CTe2 (R-3m); HSE06+D3; calculated bandgap energy 1.85 eV
vacancy-ordered double perovskite Rb2TeCl6 (Fm-3m); r2SCAN0; calculated bandgap energy 4.23 eV; vs experiment: optical gap = 2.38 eV (300 K, diffuse reflectance)
SrCF (C2/m), -4.5% biaxial strain in the (001) plane, other dimensions held; WC; calculated bandgap energy 3.10 eV
Ag2ZnSiSe2Te2 (C2); GGA-PBEsol; calculated bandgap energy 0.25 eV
Sr2SnH8 (C2/m), -2% biaxial strain in the (001) plane; HSE06; calculated bandgap energy 3.30 eV
orthorhombic SrSnO3 (Pnma), +5.4% shear strain between [001] and [010]; HSE06; calculated bandgap energy 3.53 eV; vs experiment: unstrained SrSnO3 (orthorhombic perovskite, Pnma): band gap = 4.27 eV (indirect)
In4AlP3Sb2 (I-4m2); HSE06; calculated bandgap energy 0.93 eV
Pd5SnP (P4/mmm); vdW-DF3-opt2; calculated bandgap energy 0.00 eV